Calculated properties

[r2SCAN+D3(BJ)] Zr2S3Se (C2/m), sheet, 2 layers: ionisation energy = 6.41 eV [observed: ZrS1.5Se0.5 (alloy, P-3m1): ionisation energy = 6.74 eV ((001) face, photoemission threshold)]
[BEEF-vdW] kusachiite (copper bismuth oxide), Mo substituting for Bi, 1-in-8 replacement (remark: not the ground state; doubtful: it includes the strain energy of another functional's geometry): substitutional energy = -1.09 eV